Calculated properties

## nickel cobalt sulphide [I4₁/amd], platinum-on-nickel substitution, 1 in 4
PBEsol results
lattice constant a: 6.544 Å
lattice constant c: 9.255 Å
mean distance from the doped site to its 4 nearest neighbours: 2.257 Å
change in volume per atom: 1.924 %

## ordered CuAl₀.₅In₀.₅Se₂ [I4̄]
HSE06 results
remark: doubtful: it includes the strain energy of another functional's geometry
energy of mixing from CuInSe2 and CuAlSe2 in the I-42d structure: 1.929 meV/atom

## HfZrN [Pmn2₁], (100)-oriented surface, 4.9 Å film
PBEsol results
density of states within about 0.2 eV of the Fermi level: 0.921 states/eV per atom

## LaZnSbO, film, in (100) orientation,, about 8 Å thick (on the ordered crystal's own axes), with Bi for the outermost Sb
WC results
electron affinity: 2.58 eV

## Au₂CuSn₃ [P3̄m1]
PBEsol results
lattice constant a: 4.268 Å
lattice constant c: 16.04 Å
density: 10.68 g/cm³
mean distance to the nearest neighbour: 2.702 Å
shortest distance between two atoms: 2.591 Å

## TaGa3 [I4/mmm], (100) surface, 7.7 Å film
PBE results
mean distance to the nearest neighbour: 2.701 Å
distance between the film's outermost nuclei: 6.211 Å
shortest distance between two atoms: 2.639 Å

## RhAsI [P3m1], Ge substituting for As, 1 in 9
PBE+D3(BJ) results
density of states within about 0.4 eV of the Fermi level: 0.449 states/eV per atom

## InBAlAs₃ [Imm2], neutral interstitial aluminum, 30-atom cell
PBEsol results
remark: doubtful: the moment doesn't fit the electron count, so bands are partly filled on this k-mesh
theoretical gap between filled and empty levels: 0.000 eV

## WMo [Cmmm], (100) surface, 6.3 Å film
SevenNet-0 (machine-learned potential) results
surface energy: 4.22 J/m2

## AgCuAl2 [Cm], (010) surface, 4.4 Å film
PBE results
mean distance to the nearest neighbour: 2.562 Å
distance between the film's outermost nuclei: 3.117 Å
shortest distance between two atoms: 2.473 Å

## α-nickel sulphide, (101̄0)-oriented surface, 12.0 Å film
LDA results
surface energy: 0.93 J/m2

## cupric selenide [Pmmn]
PBE+D3(BJ) results
volume: 17.5 Å³/atom
expt.: CuSe (P63/mmc): volume = 19.31 Å³/atom (diffraction)

## HfO2 [P42/nmc], (100) surface, 8.9 Å film
PBE results
ionization potential: 5.09 eV

## MnCoNi6 [P4/mmm], neutral Mn-on-Ni antisite (next to 4 Mn and 8 Ni), 32-atom cell, from the pure elements
MACE-MPA-0 (machine-learned potential) results
formation energy: 0.49 eV

## PtNiSi₂ [P4mm], (110)-oriented surface, 6.9 Å film
WC results
density of states within about 0.2 eV of the Fermi level: 0.272 states/eV per atom

## KZnAs [P63/mmc], neutral As-on-Zn antisite, 24-atom cell
PBE+D3 results
remark: doubtful: the moment doesn't fit the electron count, so bands are partly filled on this k-mesh
theoretical gap between filled and empty levels: 0.000 eV